Simulation summary

PET-OMat-S+D3(BJ) (machine-learned potential) predicts that a Mo dopant on a W site (next to 6 Se) in hexagonal tungsten sulfoselenide (P-6m2, #187) (1 in 12) has a substitution energy of -0.38 eV.
r2SCAN+D3(BJ)-ATM gives the (11-20) surface plane of trigonal Hg2ZnS2Se (P3m1, #156) (10.4 Å film) (remark: doubtful: it includes the strain energy of another functional's geometry) a surface energy of 0.29 J/m2.
GFN1-xTB (tight binding) gives w-boron nitride (P63mc, #186) a volume of 5.9 Å³/atom. Measurements on BN (F-43m) find a volume of 5.91 Å³/atom (diffraction).
PBEsol predicts that In3AsSb2 (I-4m2) has a lattice constant a of 4.520 Å and a lattice constant c of 19.07 Å.
rev-vdW-DF2 gives a Br dopant on a Te site (next to 3 Ti) in trigonal TiMoSe2Te2 (P3m1, #156) (1 in 8) a lattice constant a of 3.480 Å, a lattice constant c of 13.39 Å, a mean distance from the doped site to its 3 nearest neighbours of 2.655 Å and a change in volume per atom of -0.756 %.
rSCAN gives a 2D sheet of rhombohedral MnBi2Te4 (R-3m, #166) (1 layer) an ionization energy of 5.00 eV.
MACE-MPA-0 (machine-learned potential) gives Y3SbP2 (Immm) a bulk modulus of 78 GPa.
PW91 gives Ga2Al2NP3 (C2) a calculated widest gap near the Fermi level of 1.007 eV and a calculated gap between filled and empty levels of 1.007 eV.
PBEsol+D3 gives a Sn dopant on a Cd site in rhombohedral CdZnO2 (R3m, #160) (25% Sn) a calculated widest gap near the Fermi level of 0.499 eV and a calculated gap between filled and empty levels of 0.499 eV.
vdW-DF-cx gives a 2D sheet of orthorhombic PbSiCSn (Pmm2, #25) (2 layers) a density of states within about 0.2 eV of the Fermi level of 0.273 states/eV per atom.
PBEsol predicts that the (100) surface plane of tetragonal La3Ni2B2N3 (I4/mmm, #139) (7.4 Å film) has a density of states within about 0.2 eV of the Fermi level of 0.470 states/eV per atom.
PBE predicts that the (110) surface plane of tetragonal RhPt (P4/mmm, #123) (5.8 Å film) has a work function of 5.41 eV.
r2SCAN+D3(BJ) predicts that Sb4S3Te3 (P21/m) has a hole mass (harmonic mean over directions) of 0.541 m_e.
PET-OMAD-S (machine-learned potential) predicts that the (100) surface plane of tetragonal Ga2AlAs2Sb (I-4m2, #119) (4.2 Å film) has a surface energy of 0.54 J/m2.
r2SCAN predicts that a neutral Ni-on-Si antisite (4-fold site) in CoNiSi4 (R-3m) (24-atom cell) has a density of states within about 0.4 eV of the Fermi level of 0.353 states/eV per atom.
GFN1-xTB (tight binding) gives an Al dopant on a Si site (site 3 of 6) in trigonal WSi3C4 (P3m1, #156) (5.56% Al) a density of states within about 0.4 eV of the Fermi level of 0.284 states/eV per atom.